DFT results

Within DFT (PBE), trigonal Ga2AlSb3 (space group P3m1, #156) (biaxially strained by -1.6% in the (0001) plane) is found to have a lattice constant a of 4.313 Å, a lattice constant c of 21.81 Å, a density of 5.026 g/cm³, a mean distance to the nearest neighbour of 2.661 Å, a shortest distance from Sb to its first shell of neighbours of 2.659 Å and a longest distance from Sb to its first shell of neighbours of 2.702 Å.
monoclinic Ba2TiOF6 (space group Cc, #9) (under uniaxial strain of +3% in the [010] direction) was studied in DFT (PBEsol), where its lattice constant a equals 11.28 Å, its lattice constant b equals 9.546 Å, its lattice constant c equals 7.158 Å, its density equals 4.893 g/cm³, its mean distance to the nearest neighbour equals 2.164 Å and its shortest distance from Ti to its first shell of neighbours equals 1.747 Å. Measurements on Ba2TiOF6 (Cc) find a = 11.446, b = 9.304, c = 7.252 Å (diffraction structure refinement, on the paper's own axes).
Within DFT (PBE), InAlPSb (space group Pmm2) is found to have a lattice constant a of 4.243 Å, a lattice constant b of 4.313 Å, a lattice constant c of 6.079 Å, a density of 4.396 g/cm³ and a mean distance to the nearest neighbour of 2.547 Å.
monoclinic ordered In0.6Ga0.4As (space group Cm, #8) was studied in DFT (PBE), where its lattice constant a equals 14.10 Å, its lattice constant b equals 4.247 Å, its lattice constant c equals 10.40 Å, its density equals 5.257 g/cm³, its mean distance to the nearest neighbour equals 2.545 Å and its β of the conventional cell equals 119.5 °.
Within PBE+U, tetragonal Gd2Zn2SiO7 (space group P-42_1m, #113) is found to have a lattice constant a of 7.742 Å and a lattice constant c of 5.328 Å.
Within DFT (PBEsol), orthorhombic PtNiGeSi (space group Pmc2_1, #26) (biaxially strained by +0.5% in the (001) plane) is found to have a lattice constant a of 3.534 Å, a lattice constant b of 5.924 Å, a lattice constant c of 5.388 Å, a density of 10.44 g/cm³, a mean distance to the nearest neighbour of 2.346 Å and a shortest distance from Si to its first shell of neighbours of 2.335 Å.
orthorhombic PtPdSi2 (space group Pmn2_1, #31) was studied in DFT (PBEsol), where its lattice constant a equals 3.535 Å, its lattice constant b equals 5.553 Å, its lattice constant c equals 5.992 Å, its density equals 10.10 g/cm³, its mean distance to the nearest neighbour equals 2.424 Å and its shortest distance from Pd to its first shell of neighbours equals 2.415 Å.
Within DFT (PBEsol), trigonal ordered Na0.5Li2.5P (space group P3m1, #156) (biaxially strained by +2% in the (0001) plane) is found to have a lattice constant a of 4.360 Å, a lattice constant c of 7.948 Å, a density of 1.518 g/cm³, a mean distance to the nearest neighbour of 2.530 Å, a shortest distance from Na to its first shell of neighbours of 2.673 Å and a longest distance from Na to its first shell of neighbours of 2.973 Å.
monoclinic ordered Ge0.5Si0.5O2 (space group C2, #5) was studied in DFT (PBE), where its lattice constant a equals 5.046 Å, its lattice constant b equals 8.984 Å, its lattice constant c equals 8.544 Å, its density equals 2.826 g/cm³, its mean distance to the nearest neighbour equals 1.658 Å and its β of the conventional cell equals 91.40 °.
monoclinic VPtS4 (space group P2/m, #10) (pressure: 2 GPa) was studied in PBE+D3(BJ), where its lattice constant a equals 4.990 Å, its lattice constant b equals 3.383 Å, its lattice constant c equals 5.948 Å, its density equals 6.189 g/cm³, its mean distance to the nearest neighbour equals 2.363 Å and its shortest distance from Pt to its first shell of neighbours equals 2.375 Å.
Within DFT (PBEsol), Ga3AlAs4 (space group R3m) is found to have a lattice constant a of 4.008 Å, a lattice constant c of 39.25 Å, a density of 4.889 g/cm³, a mean distance to the nearest neighbour of 2.452 Å, a shortest distance from As to its first shell of neighbours of 2.450 Å and a longest distance from As to its first shell of neighbours of 2.461 Å.
Within DFT (r2SCAN), monoclinic TlTi5S8 (space group C2/m, #12) is found to have a lattice constant a of 17.82 Å, a lattice constant b of 3.432 Å, a lattice constant c of 8.897 Å, a density of 4.417 g/cm³, a mean distance to the nearest neighbour of 2.492 Å and a β of the conventional cell of 104.7 °.
Within DFT (PBEsol), rhombohedral PdAu (space group R-3m, #166) (biaxially strained by +2.4% in the (10-10) plane) is found to have a lattice constant a of 2.779 Å, a lattice constant c of 14.04 Å, a density of 15.70 g/cm³, a mean distance to the nearest neighbour of 2.779 Å, a shortest distance from Pd to its first shell of neighbours of 2.779 Å and a longest distance from Pd to its first shell of neighbours of 2.888 Å.
Within rev-vdW-DF2, orthorhombic ordered W0.25Mo0.75Te2 (space group Pmm2, #25) (biaxially strained by +2% in the (010) plane) is found to have a lattice constant a of 3.617 Å, a lattice constant b of 14.02 Å, a lattice constant c of 6.264 Å, a density of 7.805 g/cm³, a mean distance to the nearest neighbour of 2.748 Å and a shortest distance from Te to its first shell of neighbours of 2.747 Å.
Within DFT (PBE), Cu2GaAlS4 (space group I-4) is found to have a lattice constant a of 5.373 Å, a lattice constant c of 10.62 Å, a density of 3.812 g/cm³, a mean distance to the nearest neighbour of 2.303 Å, a shortest distance from S to its first shell of neighbours of 2.288 Å and a longest distance from S to its first shell of neighbours of 2.335 Å.
Within DFT (PBE), WNb2 (space group P-3m1) (+1% biaxial strain in the (0001) plane) is found to have a lattice constant a of 4.647 Å, a lattice constant c of 2.790 Å, a density of 11.76 g/cm³, a mean distance to the nearest neighbour of 2.790 Å, a shortest distance from Nb to its first shell of neighbours of 2.790 Å and a longest distance from Nb to its first shell of neighbours of 2.841 Å.
Within DFT (PBEsol), hexagonal La2VMoN4 (space group P-6m2, #187) (biaxially strained by +2% in the (0001) plane) is found to have a lattice constant a of 3.127 Å, a lattice constant c of 11.69 Å, a density of 8.061 g/cm³, a mean distance to the nearest neighbour of 2.229 Å, a shortest distance from N to its first shell of neighbours of 2.132 Å and a longest distance from N to its first shell of neighbours of 2.571 Å.
monoclinic AuZnP3 (space group C2/m, #12) (under uniaxial strain of -1.5% in the [100] direction) was studied in DFT (PBEsol), where its lattice constant a equals 5.877 Å, its lattice constant b equals 14.75 Å, its lattice constant c equals 4.614 Å, its density equals 6.621 g/cm³, its mean distance to the nearest neighbour equals 2.271 Å and its shortest distance from Au to its first shell of neighbours equals 2.331 Å.
hexagonal dinickel silicide (pressure: 10 GPa) was studied in DFT (PBE), where its lattice constant a equals 3.862 Å, its lattice constant c equals 4.895 Å, its density equals 7.639 g/cm³, its mean distance to the nearest neighbour equals 2.302 Å and its mean distance from the Si site to its 11 nearest neighbours equals 2.441 Å. As measured, Ni2Si (Ni2In type, P63/mmc) at ambient pressure has a = 3.805, c = 4.89 Å (high-temperature θ form). As measured, Ni2Si (θ, hexagonal, P63/mmc) at ambient pressure has a density of 7.88 g/cm³ (X-ray).
Within DFT (PBE), hexagonal Sc4GeAlC2 (space group P-6m2, #187) is found to have a lattice constant a of 3.303 Å, a lattice constant c of 14.56 Å, a density of 3.663 g/cm³, a mean distance to the nearest neighbour of 2.472 Å, a shortest distance from Sc to its first shell of neighbours of 2.273 Å and a longest distance from Sc to its first shell of neighbours of 2.273 Å.
Within DFT (PBE), Ag2PdO2 (space group Immm) is found to have a lattice constant a of 3.045 Å, a lattice constant b of 4.565 Å, a lattice constant c of 10.23 Å, a density of 8.269 g/cm³, a mean distance to the nearest neighbour of 2.150 Å and a shortest distance from Pd to its first shell of neighbours of 2.061 Å. Experiment gives it a = 3.008 Å (X-ray powder diffraction, on the paper's own axes).
orthorhombic PdNiSi2 (space group Pmc2_1, #26) was studied in DFT (PBE), where its lattice constant a equals 3.396 Å, its lattice constant b equals 5.931 Å, its lattice constant c equals 5.411 Å, its density equals 6.742 g/cm³ and its mean distance to the nearest neighbour equals 2.349 Å.
Within DFT (PBE), tetragonal Ba2SrTi3O9 (space group P4/mmm, #123) (under uniaxial strain of +1% in the [001] direction) is found to have a lattice constant a of 3.982 Å, a lattice constant c of 12.10 Å, a density of 5.627 g/cm³, a mean distance to the nearest neighbour of 2.154 Å, a shortest distance from O to its first shell of neighbours of 1.962 Å and a longest distance from O to its first shell of neighbours of 2.047 Å.
Within DFT (PBE), GeSi2O6 (space group C2) (+1% biaxial strain in the (100) plane) is found to have a lattice constant a of 8.758 Å, a lattice constant b of 5.050 Å, a lattice constant c of 5.642 Å, a density of 2.992 g/cm³, a shortest distance from O to its first shell of neighbours of 1.639 Å and a strain normal to the (100) plane of -0.507 %.